Formula & Space group & System & Functional & Remark & ΔE_f [eV atom⁻¹] & lab value \\
\hline
MoPt2-type Pt2V & Immm & - & DFT-PBEsol & - & -0.58 & formation enthalpy -111.6 kJ/mol (direct synthesis calorimetry at 1473 K) \\
SnTiCdZnO6 & R3 & - & DFT (LDA) & doubtful: it includes the strain energy of another functional's geometry & -2.18 & - \\
GaAlAsP & Cm & - & DFT-PBEsol & - & -0.43 & - \\
KRb2Ti3P3Br6 & P-62m & - & DFT-PBEsol & - & -1.09 & - \\
BiSbGa2Te6 & Pm & - & DFT (r2SCAN) & doubtful: it includes the strain energy of another functional's geometry & -0.24 & - \\
SnSi4 & C2 & - & DFT-PBEsol & - & 0.07 & - \\
3R-tantalum disulfide & R3m & - & PET-OMAD-S (machine-learned potential) & doubtful: it includes the strain energy of another functional's geometry & -1.12 & TaS2 (hexagonal): formation enthalpy -354 kJ/mol (298 K) \\
Fe2AsCl & P4mm & - & PBE+D3(BJ) & - & -0.07 & - \\
orthorhombic chromium monoboride & - & - & DFT-PBEsol & - & -0.57 & formation enthalpy -75.31 kJ/mol, or -0.3903 eV/atom (298 K) \\
Nb3Hf2CN4 & Cm & - & DFT-PBE & - & -1.37 & - \\
InSbTe3 & R3m & - & PBE+D3(BJ) & - & -0.19 & - \\
gallium phosphide (GaP) & - & - & PBE+D3(BJ) & - & -0.39 & formation enthalpy -24.4 kcal/mol (sphalerite, 298 K, dissociation pressure) \\
Al8Te3Se3S2 & Pm & - & DFT (LDA) & doubtful: it includes the strain energy of another functional's geometry & -0.57 & - \\
ZrHfS4 & C2/m & - & DFT (LDA) & doubtful: it includes the strain energy of another functional's geometry & -1.70 & - \\
Al2CuCoRu2 & Cmmm & - & DFT-PBE & - & -0.28 & - \\
GaAl2Se2S & Cm & - & PET-OMat-S+D3(BJ) (machine-learned potential) & - & -0.69 & - \\
BiSb3Te6 & Pm & - & PET-MAD-S 1.6+D3(BJ) (machine-learned potential) & - & -0.19 & - \\
K5NaSb2 & P3m1 & - & PET-OMAD-S (machine-learned potential) & - & -0.39 & - \\
Sb4As3Br3 & C2/m & ultrathin sheet, layer number N = 1 & PET-MAD-S 1.6 (machine-learned potential) & doubtful: it includes the strain energy of another functional's geometry & -0.18 & - \\
MoWTe4 & Pmma & - & rev-vdW-DF2 & - & -0.16 & - \\
Ti2Ni2GePt & Pmn21 & - & DFT (r2SCAN) & doubtful: it includes the strain energy of another functional's geometry & -0.59 & - \\
InGaS2 & R3m & - & PET-OMAD-S+D3(BJ) (machine-learned potential) & - & -0.63 & - \\
yttrium orthoaluminate (YAlO3) & R-3c & - & rSCAN & doubtful: it includes the strain energy of another functional's geometry & -3.62 & YAlO3 (perovskite, Pnma): formation enthalpy -3.7589 eV/atom (298 K) \\
Al2Sc3N5 & I4/mmm & - & DFT-PBE & doubtful: it includes the strain energy of another functional's geometry & -1.52 & - \\
In3GaSb4 & Amm2 & - & DFT-PBEsol & - & -0.07 & - \\
TiHfSe2Te2 & P2/m & ultrathin sheet, layer number N = 1 & r²SCAN+rVV10 & doubtful: it includes the strain energy of another functional's geometry & -1.07 & - \\
V2InYO8 & I-4 & - & DFT-PBE & doubtful: it includes the strain energy of another functional's geometry & -2.43 & - \\
AlTi4Si3 & Pm & - & DFT (LDA) & doubtful: it includes the strain energy of another functional's geometry & -0.70 & - \\
Ga2InP2As & Imm2 & - & DFT-PBEsol & - & -0.29 & - \\
Ti4Ni4Si3Ge & P-43m & - & MACE-MPA-0+D3(BJ) (machine-learned potential) & - & -0.72 & - \\
SnGeO4 & P2/c & - & MACE-MPA-0 (machine-learned potential) & - & -1.77 & - \\
ZrHfN2I2 & R3m & ultrathin sheet, layer number N = 1 & optB88-vdW & doubtful: it includes the strain energy of another functional's geometry & -1.68 & - \\